When neodymium orthoferrite (NdFeO₃) is calculated with PBE+U, the cell parameter a is 5.696 Å, the cell length b is 7.847 Å and the cell parameter along the c axis is 5.489 Å. In experiments on it, a = 5.584, b = 7.764, c = 5.453 Å (powder XRD, on the paper's own axes).
We ran G0W0 from PBE on bismuth tetrathiophosphate in Ibca, #73 (based on the r²SCAN-rVV10 crystal structure) and found that its calculated energy band gap is 2.34 eV.
We ran r²SCAN on cubic barium zirconium oxide in Pm-3m, #221 (based on the r²SCAN-rVV10 crystal structure) (remark: of the electrons alone, at long wavelengths) and found that its index of refraction is 2.12 and its Δn is 0.000.
When scheelite-type SrMoO4 in I41/a is calculated with r²SCANh, the cell parameter a is 5.401 Å and the cell parameter along the c axis is 11.938 Å. As measured, it has a = 5.391, c = 12.012 Å (tetragonal scheelite, 300 K, powder XRD).
When L21 GaVCo₂ is calculated with vdW-DF-cx, the cell parameter a is 5.696 Å. Experimentally, it has a = 5.783 Å (L2_1 cubic full Heusler, 300 K, powder XRD).
We ran r²SCAN on Heusler Co2TiAl in Fm-3m and found that its volume per atom is 12.3 Å^3/atom.
We ran PBE+D3 on Cs2HgSn3Se8 in P212121 and found that its volume per atom is 33.1 Å^3/atom. In the lab, it shows a volume of 33.20 Å³/atom (293 K, diffraction).
When Rb2ZrF6 in P-3m1 is calculated with BLYP (remark: the highest of several in any direction), the long-wavelength LO phonon frequency ωLO is 546 cm-1.